Q: What does DFT-LDA give for monoclinic ZrO2 [P21/c] (-0.75% biaxial strain in the (010) plane)?
A: The maximum first-shell bond length around zirconium is 2.212 Å and the strain component in the direction normal to (010) is 0.565 %.

Q: What does GGA-PBEsol give for CrHf4N5 [I4/m, no. 87] (-1% (001) biaxial strain)?
A: The length of lattice vector a is 6.916 Å, the c is 4.476 Å, the D_calc is 12.97 g/cm3, the average nearest-neighbour interatomic distance is 2.157 Å, the shortest Hf–neighbor distance in the first coordination shell is 2.152 Å and the maximum first-shell bond length around hafnium is 2.252 Å.

Q: What does GGA-PBEsol give for Ba2ZrTiO6 [P4/mmm] (+0.8% uniaxial strain along [001])?
A: The V/N is 14 A^3/atom.

Task: estimate the optB88-vdW result for HfTiCN [P4/mmm, no. 123].
Answer: lowest zone-center optical phonon frequency (negative if imaginary) 216.6 1/cm

Q: What does PBE+D3(BJ) give for PtTiS4 [P2/m, no. 10] (P = 3 GPa)?
A: The lowest zone-center optical phonon frequency (negative if imaginary) is -198.8 1/cm.

Task: estimate the GGA-PBE result for Co2Cu3 [R-3m] (+1% biaxial strain in the (0001) plane).
Answer: length of lattice vector a 2.536 Å, c 31.52 Å, D_calc 8.755 g/cm3, average nearest-neighbour interatomic distance 2.536 Å, shortest Cu–neighbor distance in the first coordination shell 2.536 Å and maximum first-shell bond length around copper 2.580 Å

Q: What does r²SCAN give for V2Te3 [R-3, no. 148]?
A: The net magnetization is 0.8 μB per atom.

Q: What does GGA-PBEsol give for Al5Rh4Ru [P4/m, no. 83]?
A: The V/N is 13 A^3/atom.

Task: estimate the GGA-PBE result for PbSi3C2Ge2 [P3m1, no. 156].
Answer: DOS near E_F (about ±0.2 eV) 0.164 states/eV per atom

Task: estimate the GGA-PBEsol result for HfTiSi2 [Cmmm] (at 20 GPa).
Answer: V/N 14 A^3/atom

Task: estimate the GGA-PBE result for ordered Sc0.5In0.5N [C2/m, no. 12] ((001) in-plane biaxial strain of +1.6%, no out-of-plane cell relaxation).
Answer: average nearest-neighbour interatomic distance 2.301 Å, shortest Sc–neighbor distance in the first coordination shell 2.282 Å and maximum first-shell bond length around scandium 2.336 Å

Task: estimate the GGA-PBEsol result for MgInAlO4 [R3m] (+1% uniaxial strain along [0001]).
Answer: energy relative to the unstrained structure 0.622 meV atom⁻¹ and uniaxial stress (tension positive) 1.974 GPa

Q: What does PET-OMat-S (machine-learned potential) give for ordered In0.8Al0.2Sb [R3m, no. 160]?
A: The formation energy is -0.1 eV/atom.

Task: estimate the PET-MAD-S 1.6 (machine-learned potential) result for Ge5C [P-62m, no. 189] (+1% (0001) biaxial strain).
Answer: V/N 19 A^3/atom

Task: estimate the GGA-PBE result for Hg2STe [P3m1].
Answer: theoretical E_gap 0.0 eV

Task: estimate the GGA-PBE result for Sn6Ni3Li17 [P31m, no. 157].
Answer: V/N 17 A^3/atom

Task: estimate the PBE+D3(BJ) result for GeSc2Se2Te2 [R3m, no. 160].
Answer: V/N 27 A^3/atom

Experimentally, Cu2O (Pn-3m) has a band gap of 2.17 eV (0 K, direct).
Task: estimate the HSEsol result for cuprite Cu2O.
Answer: theoretical E_gap 2.1 eV

In experiments on unstrained Ga2Ca5As6 (Pbam), the volume is 23.90 Å³/atom (diffraction).
Q: What does GGA-PBEsol give for Ga2Ca5As6 [Pbam, no. 55] (-1.2% (100) biaxial strain)?
A: The V/N is 23 A^3/atom.

Task: estimate the PET-MAD-S 1.6 (machine-learned potential) result for SnGeSi [P3m1].
Answer: V/N 26 A^3/atom

Task: estimate the HSE06@PBE result for Cd3SSe2 [Cm].
Answer: theoretical E_g^dir 1.504 eV

Task: estimate the GGA-PBEsol result for ZnMg2O3 [P-3m1, no. 164] (+1.5% (0001) biaxial strain).
Answer: strain component in the direction normal to (0001) -0.793 %

When CuAg (amorphous) is measured, the density is 9.75 g/cm³ (metallic glass).
Q: What does GGA-PBEsol give for CuAg [P3m1, no. 156]?
A: The length of lattice vector a is 2.742 Å, the c is 8.727 Å, the D_calc is 10.02 g/cm3 and the average nearest-neighbour interatomic distance is 2.591 Å.

Experiment gives SiO2 (P3221) a volume of 12.56 Å³/atom (298 K, diffraction).
Task: estimate the PBE+D3(BJ) result for alpha-quartz SiO2 [P3_221, no. 154].
Answer: V/N 12 A^3/atom

Q: What does GGA-PBEsol give for Al11In [Amm2, no. 38]?
A: The D_calc is 3.334 g/cm3, the average nearest-neighbour interatomic distance is 2.820 Å, the length of lattice vector a is 9.519 Å, the cell length b is 2.894 Å, the c is 14.88 Å and the average distance from the In site to its 12 nearest neighbors is 2.959 Å.

Task: estimate the MACE-MPA-0 (machine-learned potential) result for CrWO6 [Pmma, no. 51].
Answer: lowest zone-center optical phonon frequency (negative if imaginary) -389.5 1/cm

In experiments on LiYSi (P-62m), a = 7.023, c = 4.212 Å (Fe2P type).
Task: estimate the GGA-PBEsol result for LiYSi [P-62m, no. 189].
Answer: D_calc 3.521 g/cm3, average nearest-neighbour interatomic distance 2.767 Å, length of lattice vector a 6.939 Å, c 4.206 Å and average distance from the Li site to its 12 nearest neighbors 2.997 Å

Q: What does MACE-MPA-0 (machine-learned potential) give for WTiSi4 [F222, no. 22]?
A: The V/N is 14 A^3/atom.

Q: What does PBE+D3(BJ) give for AlB3N3Sb [Pmm2]?
A: The formation energy is -0.1 eV/atom.

Q: What does DFT-LDA give for ZrCs2PCl [P-6m2, no. 187]?
A: The V/N is 37 A^3/atom.

Task: estimate the GGA-PBEsol result for BiGa [P4/mmm, no. 123] (in the GaSb lattice).
Answer: DOS near E_F (about ±0.2 eV) 0.445 states/eV per atom and mean magnitude of the group velocity on the Fermi surface 11.10 10⁵ m/s

Q: What does PBE+D3(BJ) give for InB3N2P2 [P21/m]?
A: The D_calc is 3.647 g/cm3, the average nearest-neighbour interatomic distance is 1.725 Å, the length of lattice vector a is 5.555 Å, the cell length b is 3.050 Å, the c is 12.84 Å and the angle β between the conventional lattice vectors a and c is 96.76 °.